Calculated properties

Crystal & Space group & experiment & Functional & Remark & Result \\
\hline
Cd1 Mg1 P4 Sn2 & No. 82 & - & HSE06+D3 & - & calculated minimum vertical gap between the valence and conduction bands 1.92 eV; calculated band gap including spin-orbit coupling 1.90 eV; density 4.27 g/cc; energy relative to competing phases 10 meV/atom \\
Cs2 Hg1 Te1 & No. 225 & - & HSE06 & - & calculated minimum vertical gap between the valence and conduction bands 2.69 eV; calculated band gap including spin-orbit coupling 2.21 eV \\
Cd2 Mg1 Se3 & No. 36 & - & r2SCAN & - & calculated minimum vertical gap between the valence and conduction bands 1.75 eV \\
Cu2CdSiSe4 & Pmn21 & - & HSE06 & - & calculated minimum vertical gap between the valence and conduction bands 1.62 eV \\
Bi3 Ge6 O18 Pt1 & No. 1 & - & HSE06 & - & calculated minimum vertical gap between the valence and conduction bands 2.96 eV \\
Au1 Ge1 Se1 & No. 60 & - & r²SCAN+D4 & - & calculated minimum vertical gap between the valence and conduction bands 1.09 eV \\
As1 In4 Sb3 & No. 121 & - & HSE06 & - & calculated minimum vertical gap between the valence and conduction bands 0.30 eV; calculated band gap including spin-orbit coupling 0.07 eV \\
Ba4 O6 Th1 & No. 167 & - & HSE06 & - & calculated minimum vertical gap between the valence and conduction bands 4.68 eV \\
O12 Si5 Tl4 & No. 15 & - & PBE0 & - & calculated minimum vertical gap between the valence and conduction bands 4.84 eV; density 5.23 g/cc; energy relative to competing phases -21 meV/atom \\
O6 Sr1 V3 & No. 71 & - & HSE06 & - & calculated minimum vertical gap between the valence and conduction bands 1.27 eV \\
Cr2 Mn1 O8 & No. 12 & - & HSE06 & - & calculated minimum vertical gap between the valence and conduction bands 2.70 eV \\
vacancy-ordered double perovskite rubidium hexachlorotitanate & No. 225 & - & HSE06 & - & calculated minimum vertical gap between the valence and conduction bands 3.47 eV; calculated band gap including spin-orbit coupling 3.43 eV \\
Cu2 Ga2 Se1 Te3 & No. 5 & - & HSE06 & - & calculated minimum vertical gap between the valence and conduction bands 1.34 eV \\
N6 W1 Zr3 & No. 206 & - & HSE06 & - & calculated minimum vertical gap between the valence and conduction bands 1.87 eV \\
wurtzite-derived magnesium germanium nitride & - & density 4.41 g/cm³ (X-ray density, X-ray powder diffraction); MgGeN2 (Pna21): band gap 4.28 eV (film, optical transmittance) & HSE06 & - & calculated minimum vertical gap between the valence and conduction bands 4.18 eV; calculated band gap including spin-orbit coupling 4.17 eV; density 4.43 g/cc; energy relative to competing phases -249 meV/atom \\
Cl1 Mo1 O4 Sm1 & No. 12 & - & HSE06 & 4f levels left out & calculated minimum vertical gap between the valence and conduction bands 4.42 eV \\